## orthorhombic PtPdGe2 (No. 31), same cell size and shape as PdNiGe2
rSCAN results
density of states within about 0.2 eV of the Fermi level: 0.242 states/eV per atom

## monoclinic Nb2TaC3 (No. 10)
PET-OMat-S (machine-learned potential) results
bulk modulus: 294 GPa

## gamma-P3N5 (Imm2), +1.2% biaxial strain in the (001) plane
PBEsol results
longest distance from N to its first shell of neighbours: 1.761 Å
strain normal to the (001) plane: -0.375 %

## Fe2NO5 (I41/amd)
PBEsol results
energy of formation: -0.61 eV per atom

## B-Gd2O3
rigid-ion Morse (force field) results
volume: 14.8 Å³ per atom
expt.: Gd2O3 (Ia-3): volume = 15.80 Å³/atom (293 K, diffraction)

## Cr3S4, ultrathin sheet, same cell size and shape as Cr3Se4
RPBE results
work function: 5.41 eV

## monoclinic Ag (No. 12), under biaxial strain of +2.4% in the (001) plane
rVV10 results
density of states within about 0.2 eV of the Fermi level: 0.282 states/eV per atom
mean Fermi velocity: 13.80 10⁵ m/s
energy relative to the unstrained cell: 3.316 meV/atom
mean in-plane stress, positive in tension: 1.134 GPa

## monoclinic MnSO3F (No. 14)
PBE+U results
lattice constant a: 5.051 Å
lattice constant b: 5.690 Å
lattice constant c: 12.84 Å
β of the conventional cell: 108.1 °

## tetragonal Ni3Co3Fe2 (No. 99)
MACE-MPA-0 (machine-learned potential) results
elastic constant C44: 119.0 GPa
Poisson's ratio (Hill average): 0.304
longitudinal speed of sound in a polycrystal: 5.770 km/s
transverse speed of sound in a polycrystal: 3.064 km/s
elastic Debye temperature: 455.0 K

## rhombohedral Cu3KO2 (No. 166)
SevenNet-l3i5 (machine-learned potential) results
elastic constant C44: 3.36 GPa
Poisson's ratio (Hill average): 0.449
longitudinal speed of sound in a polycrystal: 3.682 km/s
transverse speed of sound in a polycrystal: 1.118 km/s
elastic Debye temperature: 146.2 K

## Rb5PI2 (P4/mmm)
PBE+D3(BJ) results
theoretical band gap: 0.51 eV

## hexagonal WN (No. 186)
WC results
energy of formation: -0.21 eV per atom
expt.: WN (δ, WC-type, P-6m2): formation enthalpy = -24.5 kJ/mol (298 K)